Relaxed structures from a DFT study of interstitial Fe in Ga2O3 (C2/m)

They can include metastable forms and reference structures, such as a clean host or a free molecule. Learned potentials proposed many of the starting structures, and made any amorphous part.

A periodic cell (FeGa32O48, charge +5, atomic moments summing to 2.8 μB), relaxed in r2SCAN with forces of up to 0.18 eV/Å left:
81
Lattice="7.5168 1.5199 -5.6385 -6.1282 7.5993 -0.0024 4.7396 7.5993 5.6432" pbc="T T T"
Ga 5.253 6.077 -4.592
Ga 5.192 3.013 -4.543
O 7.274 3.201 -4.379
O 1.07 7.657 -4.303
Ga 2.043 6.105 -4.06
Ga 2.092 9.177 -4.027
Ga 8.496 4.608 -3.714
O 4.933 1.51 -3.452
O 4.918 4.565 -3.5
O 4.975 7.595 -3.5
O 2.632 3.027 -2.25
O 2.538 6.093 -2.291
O 2.632 9.221 -2.268
O 8.674 7.598 -2.2
O 2.723 12.198 -1.999
Ga 5.429 4.595 -1.711
Ga 5.436 7.614 -1.7
Ga -0.719 9.197 -1.682
Ga 5.337 10.666 -1.673
O 0.423 7.771 -1.519
O 6.375 9.161 -1.453
O 0.313 10.694 -1.451
O 0.193 4.445 -1.414
O 6.428 6.096 -1.427
O 6.295 12.217 -1.423
Ga 2.305 1.427 -1.192
Ga 2.305 4.571 -1.166
Ga -0.337 6.233 -1.186
Ga 2.3 7.665 -1.16
Ga 8.279 9.145 -1.097
Ga 8.281 6.139 -0.952
Ga 2.175 10.634 -0.982
O -1.999 5.73 -0.58
Ga -0.08 2.855 -0.369
O 4.088 4.553 -0.39
O 4.083 7.574 -0.406
O -2.045 9.108 -0.368
O 10.207 9.243 -0.387
O 4.086 10.619 -0.264
O 4.083 13.769 -0.25
O 1.915 6.061 0.216
O 1.896 3.034 0.267
O -4.045 7.534 0.319
O 2.039 9.148 0.343
O 8.115 10.67 0.331
O 8.12 13.657 0.257
O 8.164 7.631 0.374
O 2.036 12.197 0.399
Ga 3.96 12.187 0.914
Ga 3.964 15.364 0.895
Ga 3.857 6.079 0.999
Ga 3.916 9.054 0.986
Ga -2.208 10.662 0.977
O -0.342 7.506 1.175
Ga -2.279 7.691 1.156
O -0.233 4.418 1.297
O -0.341 10.594 1.325
O 5.762 6.059 1.356
O 5.781 9.103 1.379
O 5.787 12.167 1.383
Ga 6.784 7.571 1.644
Ga 0.657 9.054 1.602
Ga 0.602 12.13 1.55
Ga 0.708 6.02 1.672
Ga 6.758 10.63 1.66
O 3.382 4.553 2.135
O 3.469 7.604 2.144
O -2.696 9.208 2.188
O 3.396 10.78 2.336
O 3.499 13.324 2.562
O 1.064 9.124 3.387
O 1.221 12.063 3.358
O 1.23 15.084 3.384
Fe 3.062 11.924 3.562
Ga 4.01 7.676 3.895
Ga -2.225 12.214 3.908
O 5.148 9.08 4.181
O -1.162 13.693 4.172
Ga 0.623 10.558 4.59
Ga 0.702 13.684 4.593
O 2.77 10.75 5.079

A periodic cell (FeGa32O48, charge +2, atomic moments summing to 3.9 μB), relaxed in r2SCAN with forces of up to 0.18 eV/Å left:
81
Lattice="7.5168 1.5199 -5.6385 -6.1282 7.5993 -0.0024 4.7396 7.5993 5.6432" pbc="T T T"
O 3.421 6.104 -5.262
Ga 5.348 3.006 -4.656
Ga 5.351 6.136 -4.659
O 7.233 3.011 -4.29
O 1.076 7.606 -4.243
Ga 2.047 6.088 -4.012
Ga 2.109 9.11 -3.972
Ga 8.122 4.554 -3.899
O 5.053 4.574 -3.575
O 4.933 1.546 -3.431
O 4.987 7.605 -3.438
O 2.655 3.206 -2.223
Ga 4.03 4.563 -2.151
O 2.66 5.931 -2.213
O 8.75 7.659 -2.222
O 2.658 9.053 -2.225
O 2.624 12.167 -2.195
Ga -0.79 6.124 -1.715
Ga 5.455 7.606 -1.659
Ga -0.654 9.117 -1.671
Ga 5.464 10.664 -1.657
O 0.184 4.576 -1.476
O 6.515 6.141 -1.422
O 0.333 7.559 -1.433
O 6.433 9.14 -1.371
O 0.416 10.562 -1.417
O 6.445 12.197 -1.396
Ga 8.4 6.141 -1.087
Ga 8.337 9.156 -1.065
Ga 2.296 10.591 -1.099
Ga 2.229 1.526 -1.032
Ga 2.223 7.612 -1.017
Ga 1.862 4.569 -0.753
Fe 5.975 4.548 -0.574
O 10.239 9.144 -0.371
O -2.03 9.185 -0.37
O 4.121 10.644 -0.361
O 3.983 4.576 -0.252
O -2.038 6.136 -0.346
O 4.103 7.557 -0.346
O 4.107 13.703 -0.347
O 8.178 7.644 0.336
O 2.061 9.106 0.342
O 2.019 12.173 0.332
O 1.965 3.028 0.384
O 1.979 6.126 0.373
O -4.081 7.629 0.353
O 8.162 10.656 0.354
Ga 3.929 9.129 1.034
Ga 3.915 12.176 1.011
Ga 3.901 15.228 1.046
Ga 3.889 6.12 1.13
Ga -2.2 7.627 1.06
Ga -2.261 10.648 1.122
O -0.256 4.595 1.288
O 5.868 6.029 1.317
O -0.303 7.679 1.348
O -0.269 10.759 1.297
O 5.828 9.114 1.4
O 5.809 12.161 1.37
Ga 6.848 7.593 1.639
Ga 0.71 9.193 1.634
Ga 6.797 10.634 1.615
Ga 0.637 6.15 1.702
Ga 0.849 12.193 1.807
O 3.537 4.589 2.237
O 3.579 7.634 2.223
O -2.563 9.138 2.215
O 3.501 10.655 2.153
O 3.488 13.692 2.167
O 1.16 9.171 3.416
O 1.175 15.226 3.424
O 1.259 12.197 3.537
Ga 3.957 10.624 3.914
Ga 4.083 7.644 3.99
Ga -2.075 12.193 3.997
O 5.082 9.188 4.212
O -1.07 13.71 4.255
Ga 0.816 10.651 4.637
Ga 0.81 13.729 4.64
O 2.706 10.637 5.265

A periodic cell (FeGa64O96, charge +2, atomic moments summing to 3.9 μB), relaxed in r2SCAN:
161
Lattice="0 -12.1589 0 10.8679 0 5.6456 -2.7772 -6.0795 11.2817" pbc="T T T"
O -0.294 -7.6 1.325
O -0.318 -10.67 1.37
O -0.316 -4.532 1.371
O -0.301 -1.521 1.374
Ga 0.698 -12.171 1.672
Ga 0.607 -9.146 1.741
Ga 0.609 -6.056 1.74
Ga 0.698 -3.03 1.673
O 3.559 -10.654 2.223
O 3.521 -7.598 2.246
O 3.559 -4.547 2.224
O 3.561 -1.52 2.195
O 1.177 -12.152 3.44
O 1.178 -3.054 3.439
O 1.172 -9.118 3.467
O 1.172 -6.088 3.467
Ga 4.047 -10.646 3.998
Ga 4.008 -7.599 4.025
Ga 4.048 -4.558 3.998
Ga 4.059 -1.522 3.958
O 5.03 -9.111 4.246
O 5.045 -12.16 4.256
O 5.032 -6.09 4.251
O 5.045 -3.043 4.258
Ga 0.833 -13.683 4.581
Ga 6.952 -12.162 4.583
Ga 0.803 -10.643 4.608
Ga 0.796 -7.604 4.636
Ga 0.805 -4.564 4.607
Ga 6.952 -3.04 4.583
Ga 6.917 -9.137 4.656
Ga 6.92 -6.064 4.656
O 2.717 -13.683 5.245
O 8.834 -12.152 5.283
O 2.701 -10.632 5.288
O 8.809 -9.139 5.317
O 2.68 -7.604 5.319
O 8.81 -6.065 5.317
O 2.701 -4.575 5.288
O 8.834 -3.05 5.284
O 0.648 -12.163 5.995
O 6.765 -10.646 5.995
O 0.635 -9.133 6.014
O 6.752 -7.601 6.033
O 0.635 -6.078 6.013
O 6.767 -4.558 5.996
O 0.648 -3.044 5.993
O 6.777 -1.523 5.988
Ga 2.581 -12.13 6.621
Ga 2.583 -3.08 6.62
Ga 8.642 -10.652 6.705
Ga 2.515 -9.123 6.714
Ga 8.637 -7.601 6.707
Ga 2.514 -6.087 6.714
Ga 8.644 -4.551 6.704
Ga 8.652 -1.521 6.686
O -1.708 -13.684 7.031
O 4.463 -12.155 7.003
O 4.425 -9.123 7.019
O -1.687 -7.605 7.043
O 4.424 -6.085 7.022
O 4.464 -3.055 7.005
O -1.698 -10.646 7.063
O -1.699 -4.564 7.061
Ga -0.719 -15.209 7.251
Ga 5.439 -13.684 7.313
Ga -0.718 -12.16 7.254
Ga 5.439 -10.631 7.308
Ga -0.692 -9.122 7.322
Ga 5.415 -7.604 7.337
Ga -0.694 -6.087 7.319
Ga 5.441 -4.578 7.308
O 2.243 -13.685 7.698
O 8.291 -12.169 7.85
O 8.294 -3.034 7.849
O 2.158 -10.669 7.851
O 8.325 -9.122 7.86
O 2.142 -7.606 7.864
O 8.326 -6.081 7.859
O 2.152 -4.542 7.85
O -0.144 -15.053 9.072
Ga 1.226 -13.687 9.13
O 5.965 -13.684 9.076
O -0.141 -12.315 9.074
O 5.978 -10.598 9.06
O -0.205 -9.147 9.095
O 5.925 -7.606 9.095
O -0.206 -6.062 9.092
O 5.987 -4.617 9.058
Ga 8.794 -12.167 9.612
Ga 2.669 -10.652 9.618
Ga 8.761 -9.123 9.641
Ga 2.651 -7.611 9.625
Ga 8.761 -6.084 9.641
Ga 2.669 -4.571 9.614
Ga 8.797 -3.041 9.611
O 3.746 -15.285 9.881
O 9.787 -13.683 9.924
O 3.735 -12.104 9.887
O 9.769 -10.64 9.927
O 3.647 -9.124 9.909
O 9.77 -7.604 9.912
O 3.648 -6.096 9.908
O 9.771 -4.568 9.927
Ga 5.64 -15.255 10.177
Ga 5.632 -12.118 10.183
Ga -0.561 -7.604 10.241
Ga -0.574 -16.745 10.274
Ga -0.576 -10.62 10.282
Ga 5.556 -9.114 10.251
Ga 5.558 -6.097 10.252
Ga -0.94 -13.68 10.544
Fe 3.179 -13.7 10.686
O 1.301 -16.662 10.926
O 7.466 -15.207 10.932
O 7.463 -12.16 10.933
O 1.302 -10.704 10.931
O 1.312 -7.604 10.93
O 1.192 -13.682 11.034
O 7.446 -9.118 10.959
O 7.447 -6.091 10.96
O 5.366 -13.682 11.628
O 5.394 -10.63 11.632
O -0.738 -9.13 11.646
O -0.738 -6.072 11.645
O 5.395 -4.577 11.633
O -0.822 -15.224 11.681
O -0.822 -12.136 11.679
O 5.383 -7.603 11.65
Ga 7.265 -13.683 12.301
Ga 7.26 -10.628 12.335
Ga 1.15 -9.112 12.331
Ga 1.15 -6.089 12.328
Ga 7.258 -4.581 12.336
Ga 1.092 -15.219 12.419
Ga 1.102 -12.138 12.416
Ga 7.265 -7.604 12.357
O 3.068 -15.116 12.587
O 3.07 -12.235 12.601
O 3.049 -9.135 12.65
O 3.048 -6.06 12.647
Ga 4.047 -16.693 12.925
Ga 4.05 -10.66 12.927
Ga 4.037 -7.596 12.94
Ga 4.182 -13.676 13.09
O 6.857 -15.201 13.459
O 6.856 -12.165 13.459
O 6.914 -9.126 13.513
O 6.916 -6.082 13.515
O 4.503 -16.689 14.707
O 4.506 -10.669 14.708
O 4.52 -7.6 14.708
O 4.588 -13.68 14.824
Ga 7.281 -15.24 15.234
Ga 7.281 -12.125 15.233
Ga 7.41 -9.129 15.278
Ga 7.413 -6.081 15.28
O 8.408 -16.682 15.521
O 8.247 -13.683 15.483
O 8.408 -10.683 15.52
O 8.407 -7.606 15.566

A periodic cell (FeGa32O48, charge +4, atomic moments summing to 1.9 μB), relaxed in r2SCAN with forces of up to 0.12 eV/Å left:
81
Lattice="7.5168 1.5199 -5.6385 -6.1282 7.5993 -0.0024 4.7396 7.5993 5.6432" pbc="T T T"
O 3.416 6.112 -5.195
Ga 5.342 3.014 -4.637
Ga 5.353 6.125 -4.639
O 7.223 3.016 -4.271
O 1.021 7.568 -4.243
Ga 8.14 4.558 -3.958
Ga 2.035 6.083 -3.983
Ga 2.052 9.087 -4.006
O 5.084 4.575 -3.506
O 4.944 1.551 -3.411
O 5.042 7.587 -3.401
O 8.689 7.641 -2.255
O 2.619 3.221 -2.202
O 2.615 5.909 -2.178
O 2.585 9.04 -2.248
O 2.641 12.159 -2.25
Ga 3.997 4.559 -2.145
Ga -0.903 6.176 -1.751
Ga 5.494 10.639 -1.665
O 0.051 4.604 -1.572
Ga 5.471 7.544 -1.627
Ga -0.665 9.179 -1.644
O 0.28 7.578 -1.465
O 6.44 12.189 -1.38
O 6.453 5.954 -1.324
O 6.428 9.095 -1.35
O 0.336 10.748 -1.316
Ga 8.429 6.128 -1.163
Ga 2.308 10.588 -1.179
Ga 8.335 9.153 -1.079
Ga 2.207 1.54 -1.037
Ga 2.188 7.591 -1.03
Ga 1.695 4.572 -0.839
O 10.223 9.133 -0.376
O -2.034 9.229 -0.357
O 4.116 10.647 -0.377
O 4.109 13.671 -0.374
O 4.329 4.571 -0.324
O -2.058 6.178 -0.306
O 4.104 7.524 -0.343
Fe 6.178 4.563 -0.183
O 1.927 12.165 0.2
O 1.997 3.094 0.334
O 2.006 6.07 0.328
O 8.161 7.623 0.301
O 2.05 9.102 0.292
O -4.096 7.661 0.372
O 8.152 10.636 0.38
Ga 4.024 12.165 0.935
Ga 3.897 9.12 1.008
Ga 3.864 15.233 1.022
Ga 3.906 6.116 1.099
Ga -2.185 7.625 1.083
Ga -2.237 10.652 1.085
O -0.243 4.597 1.239
O 6.012 5.899 1.297
O -0.274 7.717 1.331
O -0.108 10.893 1.299
O 5.79 9.097 1.41
O 5.828 12.14 1.393
Ga 0.637 6.164 1.645
Ga 6.85 7.584 1.631
Ga 0.748 9.221 1.64
Ga 6.794 10.596 1.63
Ga 1.31 12.229 1.963
O 3.33 10.723 2.101
O 3.298 13.608 2.114
O 3.579 4.588 2.18
O 3.58 7.618 2.203
O -2.512 9.16 2.205
O 1.158 9.189 3.429
O 1.16 15.229 3.424
O 1.292 12.202 3.7
Ga 3.846 10.625 3.881
Ga 4.073 7.661 3.983
Ga -2.047 12.193 3.956
O 5.039 9.233 4.188
O -1.078 13.724 4.244
Ga 0.783 10.634 4.713
Ga 0.777 13.759 4.709
O 2.686 10.619 5.313

A periodic cell (FeGa64O96, charge +4, atomic moments summing to 1.9 μB), relaxed in r2SCAN with forces of up to 0.11 eV/Å left:
161
Lattice="0 -12.1589 0 10.8679 0 5.6456 -2.7772 -6.0795 11.2817" pbc="T T T"
O -0.262 -7.588 1.284
O -0.279 -10.652 1.364
O -0.278 -4.527 1.365
O -0.277 -1.509 1.38
Ga 0.723 -12.157 1.684
Ga 0.639 -9.124 1.734
Ga 0.644 -6.053 1.734
Ga 0.722 -3.019 1.683
O 3.615 -10.615 2.219
O 3.576 -7.588 2.197
O 3.611 -4.56 2.219
O 3.581 -1.511 2.206
O 1.198 -12.14 3.454
O 1.194 -9.102 3.465
O 1.197 -6.081 3.465
O 1.202 -3.044 3.451
Ga 4.052 -10.633 4.012
Ga 4.008 -7.59 4.01
Ga 4.049 -4.547 4.011
Ga 4.068 -1.511 3.976
O 5.035 -9.096 4.239
O 5.035 -6.083 4.234
O 5.052 -12.146 4.268
O 5.052 -3.036 4.271
Ga 0.849 -13.673 4.59
Ga 6.966 -12.154 4.576
Ga 0.822 -10.626 4.613
Ga 0.813 -7.592 4.644
Ga 0.824 -4.559 4.611
Ga 6.966 -3.026 4.576
Ga 6.893 -9.143 4.728
Ga 6.89 -6.04 4.731
O 2.727 -13.673 5.272
O 8.848 -12.139 5.279
O 2.708 -10.625 5.307
O 8.804 -9.149 5.347
O 2.684 -7.595 5.317
O 2.708 -4.565 5.307
O 8.847 -3.042 5.279
O 8.802 -6.034 5.351
O 0.663 -12.156 6.013
O 6.771 -10.652 6.008
O 0.637 -9.138 6.034
O 0.638 -6.056 6.031
O 6.771 -4.534 6.008
O 0.664 -3.032 6.009
O 6.799 -1.514 5.975
O 6.752 -7.593 6.086
Ga 2.585 -12.136 6.638
Ga 2.589 -3.057 6.635
Ga 8.67 -10.643 6.712
Ga 2.513 -9.12 6.732
Ga 8.651 -7.59 6.727
Ga 2.512 -6.075 6.732
Ga 8.671 -4.538 6.715
Ga 8.678 -1.511 6.671
O 4.461 -12.159 7.037
O 4.418 -9.118 7.018
O 4.418 -6.078 7.016
O 4.461 -3.037 7.041
O -1.668 -13.678 7.066
O -1.735 -10.662 7.081
O -1.7 -7.599 7.051
O -1.728 -4.54 7.075
Ga -0.694 -15.22 7.257
Ga 5.466 -13.678 7.279
Ga -0.694 -12.138 7.261
Ga 5.426 -10.625 7.286
Ga -0.713 -9.126 7.323
Ga -0.709 -6.075 7.323
Ga 5.426 -4.571 7.286
Ga 5.396 -7.598 7.352
O 2.266 -13.678 7.762
O 8.312 -12.161 7.849
O 8.313 -3.021 7.848
O 2.185 -10.691 7.884
O 8.347 -9.118 7.875
O 2.151 -7.598 7.877
O 8.345 -6.064 7.876
O 2.179 -4.501 7.883
O 5.991 -13.678 9.045
O 5.931 -4.599 9.049
O -0.167 -15.029 9.098
Ga 1.202 -13.684 9.143
O -0.163 -12.326 9.102
O 5.926 -10.598 9.05
O -0.21 -9.162 9.096
O 5.9 -7.596 9.106
O -0.209 -6.036 9.096
Ga 8.83 -12.155 9.6
Ga 2.675 -10.697 9.644
Ga 2.665 -7.597 9.634
Ga 2.676 -4.499 9.642
Ga 8.833 -3.03 9.598
Ga 8.782 -9.109 9.653
Ga 8.782 -6.074 9.654
O 3.634 -9.148 9.918
O 9.789 -7.591 9.928
O 3.636 -6.046 9.913
O 9.786 -4.555 9.948
O 3.678 -15.079 9.978
O 9.802 -13.671 9.952
O 3.672 -12.28 9.974
O 9.782 -10.63 9.951
Ga 5.664 -15.241 10.117
Ga 5.662 -12.117 10.118
Ga -0.545 -7.596 10.237
Ga -0.581 -16.727 10.283
Ga -0.586 -10.624 10.288
Ga 5.547 -9.1 10.252
Ga 5.547 -6.091 10.254
Ga -1.087 -13.668 10.469
O 1.321 -16.599 10.944
O 7.473 -15.171 10.924
O 7.471 -12.183 10.929
O 1.325 -10.739 10.949
O 7.44 -9.122 10.949
O 1.323 -7.593 10.937
O 1.546 -13.674 10.963
O 7.442 -6.072 10.952
Fe 3.394 -13.677 11.098
O 5.267 -13.672 11.501
O -0.778 -15.146 11.647
O -0.776 -12.188 11.646
O 5.384 -10.649 11.592
O -0.718 -9.141 11.647
O 5.375 -7.593 11.65
O 5.387 -4.541 11.593
O -0.714 -6.04 11.651
Ga 7.394 -13.681 12.244
Ga 7.235 -10.62 12.314
Ga 1.166 -9.103 12.338
Ga 1.166 -6.077 12.348
Ga 7.24 -4.574 12.317
Ga 1.121 -15.201 12.396
Ga 1.131 -12.134 12.4
Ga 7.255 -7.596 12.354
O 3.229 -14.968 12.579
O 3.227 -12.349 12.578
O 3.068 -6.021 12.643
O 3.066 -9.14 12.651
Ga 4.084 -16.662 12.93
Ga 4.082 -10.653 12.929
Ga 4.033 -7.579 12.942
Ga 4.618 -13.631 13.252
O 6.708 -15.122 13.411
O 6.677 -12.241 13.412
O 6.899 -9.136 13.507
O 6.902 -6.059 13.508
O 4.511 -16.655 14.713
O 4.513 -10.684 14.712
O 4.528 -7.59 14.701
O 4.639 -13.67 14.984
Ga 7.193 -15.248 15.203
Ga 7.184 -12.097 15.202
Ga 7.42 -9.122 15.273
Ga 7.423 -6.067 15.274
O 8.14 -13.67 15.389
O 8.391 -16.64 15.489
O 8.386 -10.709 15.485
O 8.42 -7.596 15.558

A periodic cell (FeGa32O48, charge +1, atomic moments summing to 3 μB), relaxed in r2SCAN with forces of up to 0.22 eV/Å left:
81
Lattice="7.5168 1.5199 -5.6385 -6.1282 7.5993 -0.0024 4.7396 7.5993 5.6432" pbc="T T T"
O 3.41 6.114 -5.293
Ga 5.34 3.002 -4.675
Ga 5.345 6.137 -4.685
O 7.227 3.007 -4.301
O 1.086 7.608 -4.232
Ga 2.071 6.093 -3.998
Ga 2.115 9.115 -3.965
Ga 8.11 4.55 -3.884
O 4.986 4.574 -3.681
O 4.93 1.552 -3.43
O 4.98 7.597 -3.449
O 2.654 3.208 -2.211
O 2.666 5.936 -2.202
O 8.779 7.665 -2.216
O 2.691 9.051 -2.226
O 2.667 12.165 -2.201
Ga 4.104 4.564 -2.131
Ga -0.756 6.137 -1.704
Ga 5.46 7.561 -1.663
Ga -0.645 9.163 -1.668
Ga 5.461 10.643 -1.655
Ga 5.448 13.707 -1.608
O 0.215 4.587 -1.458
O 6.584 6.156 -1.468
O 0.485 10.552 -1.464
O 0.337 7.588 -1.43
O 6.424 9.117 -1.379
O 6.439 12.18 -1.385
Ga 8.406 6.129 -1.077
Ga 8.329 9.147 -1.066
Ga 2.304 10.603 -1.089
Ga 2.237 1.532 -1.033
Ga 2.23 7.615 -1.019
Fe 5.842 4.545 -0.692
Ga 1.903 4.573 -0.726
O -2.036 6.131 -0.364
O 10.24 9.141 -0.371
O -2.031 9.177 -0.367
O 4.129 10.643 -0.351
O 4.107 7.557 -0.34
O 4.111 13.708 -0.32
O 3.879 4.576 -0.132
O -4.082 7.624 0.349
O 8.148 10.643 0.332
O 2.037 12.174 0.344
O 1.939 3.001 0.397
O 1.949 6.157 0.388
O 8.186 7.647 0.351
O 2.069 9.104 0.352
Ga 3.938 9.124 1.034
Ga 3.917 12.179 1.025
Ga -2.208 7.626 1.057
Ga -2.28 10.662 1.147
Ga 3.905 15.23 1.067
Ga 3.869 6.107 1.15
O -0.263 4.59 1.289
O 5.844 6.055 1.33
O -0.292 10.735 1.301
O -0.316 7.671 1.355
O 5.838 9.127 1.403
O 5.82 12.172 1.377
Ga 6.844 7.598 1.638
Ga 0.701 9.186 1.624
Ga 6.811 10.647 1.629
Ga 0.625 6.146 1.723
Ga 0.801 12.192 1.75
O 3.583 7.639 2.229
O -2.567 9.131 2.219
O 3.53 10.652 2.156
O 3.509 13.696 2.184
O 3.515 4.591 2.298
O 1.15 9.157 3.405
O 1.175 15.229 3.421
O 1.221 12.195 3.492
Ga 3.992 10.637 3.912
Ga 4.082 7.643 3.993
O 5.088 9.181 4.21
O -1.073 13.714 4.272
Ga 0.816 10.648 4.61
Ga 0.814 13.725 4.615
O 2.704 10.64 5.214

A periodic cell (FeGa32O48, charge +5, atomic moments summing to 2.9 μB), relaxed in r2SCAN with forces of up to 0.17 eV/Å left:
81
Lattice="7.5168 1.5199 -5.6385 -6.1282 7.5993 -0.0024 4.7396 7.5993 5.6432" pbc="T T T"
O 3.418 6.115 -5.186
Ga 5.339 3.015 -4.634
Ga 5.351 6.123 -4.638
O 7.214 3.011 -4.25
O 1.013 7.563 -4.246
Ga 8.128 4.556 -3.961
Ga 2.04 6.09 -3.977
Ga 2.047 9.082 -4.014
O 5.091 4.576 -3.486
O 4.932 1.548 -3.409
O 5.05 7.582 -3.394
O 8.683 7.641 -2.263
O 2.583 9.031 -2.253
O 2.615 3.221 -2.192
Ga 3.967 4.563 -2.155
O 2.607 5.909 -2.167
O 2.634 12.159 -2.25
Ga -0.921 6.173 -1.754
Ga 5.509 10.638 -1.663
O 0.04 4.604 -1.599
Ga 5.459 7.558 -1.621
Ga -0.684 9.162 -1.646
O 0.271 7.574 -1.472
O 6.451 12.187 -1.393
O 6.442 5.93 -1.328
O 6.433 9.093 -1.343
O 0.323 10.773 -1.318
Ga 8.464 6.138 -1.172
Ga 2.346 10.576 -1.192
Ga 8.342 9.159 -1.085
Ga 2.199 1.54 -1.039
Ga 2.178 7.587 -1.033
Ga 1.66 4.573 -0.827
O 10.22 9.127 -0.374
O -2.035 9.246 -0.351
O 4.127 10.653 -0.371
O 4.122 13.658 -0.375
O 4.363 4.567 -0.318
O -2.06 6.184 -0.299
O 4.103 7.515 -0.333
Fe 6.178 4.559 -0.188
O 1.89 12.17 0.17
O 1.991 3.096 0.336
O 2.001 6.072 0.33
O 8.159 7.605 0.288
O 2.047 9.118 0.275
O -4.097 7.666 0.369
O 8.157 10.63 0.38
Ga 4.075 12.165 0.937
Ga 3.896 9.124 1.01
Ga 3.862 15.236 1.014
Ga 3.875 6.134 1.118
Ga -2.188 7.622 1.087
Ga -2.27 10.634 1.098
O -0.241 4.597 1.221
O 6.035 5.875 1.29
O -0.277 7.729 1.329
O -0.081 10.914 1.294
O 5.786 9.091 1.414
O 5.859 12.133 1.39
Ga 0.62 6.17 1.64
Ga 6.854 7.582 1.629
Ga 0.758 9.222 1.64
Ga 6.806 10.58 1.637
Ga 1.417 12.234 1.984
O 3.299 10.75 2.094
O 3.27 13.584 2.102
O 3.585 4.587 2.172
O 3.562 7.635 2.21
O -2.524 9.15 2.215
O 1.17 9.196 3.427
O 1.168 15.23 3.421
O 1.298 12.204 3.715
Ga 3.832 10.625 3.883
Ga 4.071 7.666 3.988
Ga -2.027 12.193 3.952
O 5.032 9.24 4.188
O -1.074 13.73 4.228
Ga 0.785 10.637 4.725
Ga 0.776 13.761 4.714
O 2.685 10.616 5.325

A periodic cell (FeGa32O48, charge +3, atomic moments summing to 4.8 μB), relaxed in r2SCAN:
81
Lattice="7.5168 1.5199 -5.6385 -6.1282 7.5993 -0.0024 4.7396 7.5993 5.6432" pbc="T T T"
O 3.435 6.13 -5.324
Ga 5.292 3.053 -4.644
Ga 5.279 6.125 -4.602
O 7.166 3.03 -4.284
O 1.07 7.56 -4.249
Ga 8.12 4.566 -4.025
Ga 2.127 6.064 -3.993
Ga 2.007 9.095 -4.044
O 4.832 1.53 -3.509
O 4.821 4.574 -3.506
O 4.931 7.639 -3.421
O 2.564 6.101 -2.203
O 8.777 7.51 -2.238
O 2.569 9.275 -2.223
Ga 3.891 10.641 -2.199
O 2.562 12.004 -2.209
O 2.703 3.076 -2.012
Ga 5.266 4.633 -1.734
Ga -0.666 6.113 -1.658
Ga 5.476 7.613 -1.665
Ga -0.857 9.08 -1.736
O 0.07 10.659 -1.521
O 0.321 4.579 -1.399
O 6.436 6.04 -1.438
O 0.313 7.671 -1.431
O 6.546 9.09 -1.413
O 6.535 12.188 -1.426
Ga 8.459 9.045 -1.136
Ga 2.189 4.618 -0.95
Ga 8.331 6.076 -1.025
Ga 2.209 7.606 -1.033
Ga 2.191 1.526 -0.941
Ga 1.704 10.646 -0.77
Fe 6.15 10.642 -0.472
O -2.017 6.115 -0.363
O 4.1 7.689 -0.374
O 10.247 9.122 -0.362
O 4.214 10.646 -0.362
O 4.107 13.607 -0.357
O 4.084 4.636 -0.309
O -2.04 9.112 -0.318
O 8.189 7.572 0.318
O 8.076 10.652 0.335
O 2.008 12.163 0.345
O 2.027 3.062 0.429
O 2.041 6.127 0.363
O -4.106 7.618 0.381
O 1.996 9.147 0.361
Ga -2.161 7.585 1.018
Ga -2.151 10.688 1.013
Ga 3.917 15.191 1.031
Ga 3.937 6.108 1.077
Ga 3.914 9.118 1.077
Ga 3.924 12.197 1.093
O 5.921 9.26 1.304
O -0.225 10.681 1.276
O 5.921 12.069 1.309
O -0.337 4.575 1.385
O 5.844 6.177 1.351
O -0.273 7.59 1.372
Ga 0.703 6.07 1.656
Ga 6.877 7.673 1.653
Ga 0.642 9.123 1.734
Ga 0.658 12.248 1.682
Ga 7.037 10.666 1.922
O 3.624 4.563 2.22
O 3.581 7.633 2.207
O -2.425 9.142 2.162
O 3.578 10.658 2.173
O 3.579 13.689 2.211
O 1.253 9.131 3.45
O 1.254 12.239 3.397
O 1.183 15.273 3.437
Ga 4.084 7.624 3.974
Ga 4.051 10.667 3.959
Ga -2.046 12.162 3.991
O 5.063 9.16 4.237
O -1.073 13.7 4.272
Ga 0.928 10.735 4.517
Ga 0.833 13.73 4.576
O 2.722 10.651 5.275
